Simulation summary

langasite-type Ca<sub>3</sub>Ga<sub>3</sub>Si<sub>2</sub>NbO<sub>14</sub>
functional: r2SCAN
maximum phonon frequency at Γ (simulation cell): 997.1 1/cm

orthorhombic Co<sub>3</sub>Al<sub>2</sub>Ge<sub>2</sub> in Immm, (100) plane strained biaxially by +0.5%
functional: LAK
density of states within about 0.2 eV of the Fermi energy: 0.395 states/eV per atom

orthorhombic CoNiAgCu in Pmm2
functional: r2SCAN
density of states within about 0.2 eV of the Fermi energy: 0.667 states/eV per atom
average v<sub>F</sub>: 3.870 10⁵ m/s
spin polarization ratio near the Fermi energy: -58.45 %
highest spin moment of any atom: 2.089 μB

BaCaMo4O8 in Amm2, +3.6% uniaxial strain along [001]
functional: MS-B86bl
calculated band gap: 0.00 eV

orthorhombic ZnGa<sub>2</sub>SiN<sub>4</sub> in Pmm2
functional: PBE0
calculated smallest direct gap: 3.229 eV

tetragonal ScZrTi<sub>2</sub>Bi<sub>2</sub> in I4mm
functional: HSE06
mean atomic volume: 21.6 Å3/atom

trigonal AlNbMo<sub>4</sub> in P-3m1
functional: PET-OMat-S (machine-learned potential)
frequency of the lowest Γ-point optical mode (negative values denote imaginary frequencies): 142.9 1/cm

trigonal Hf<sub>3</sub>SSe<sub>3</sub>Te<sub>2</sub> in P3m1
functional: HSE06+D3(BJ)
ΔE<sub>f</sub>: -1.39 eV per atom

rhombohedral SrCaNCl in R-3m
functional: PET-MAD-S 1.6 (machine-learned potential)
mean atomic volume: 21.1 Å3/atom

BaSrAlGe in Amm2
functional: PBEsol
calculated band gap: 0.00 eV

monoclinic Y<sub>2</sub>Cu<sub>2</sub>TeS<sub>3</sub> in Cm
functional: PBEsol
ΔE<sub>f</sub>: -1.24 eV per atom

monoclinic Li<sub>2</sub>PbGeS<sub>3</sub>Se in Cm, (010) plane strained biaxially by -2%
functional: r2SCAN
remark: without LO-TO splitting
highest Γ-point phonon frequency: 395 1/cm

cubic RbLiSO<sub>4</sub> in F-43m
functional: HSE06
mean atomic volume: 16.3 Å3/atom
lab value: RbLiSO4 (P21/c): volume = 15.01 Å³/atom (diffraction)

cubic PdSi in Pm-3m
functional: r2SCAN
remark: without LO-TO splitting
highest Γ-point phonon frequency: 146 1/cm

LaAgMgAl4 in P4/mmm
functional: HSE12s
density of states within about 0.2 eV of the Fermi energy: 0.371 states/eV per atom
shear modulus (VRH average): 43.57 GPa
Hill-averaged Young's modulus: 106.6 GPa
single-crystal elastic constant C11: 132.6 GPa
single-crystal elastic constant C12: 11.64 GPa
single-crystal elastic constant C13: 36.57 GPa

tetragonal BeAgAuGeO<sub>4</sub> in I-4
functional: r2SCAN
remark: doubtful: the cell and its end members may not have kept one structure
excess enthalpy over a mechanical mixture of I-4 BeAg<sub>2</sub>GeO<sub>4</sub> and I-4 BeAu<sub>2</sub>GeO<sub>4</sub>: -3.773 meV per atom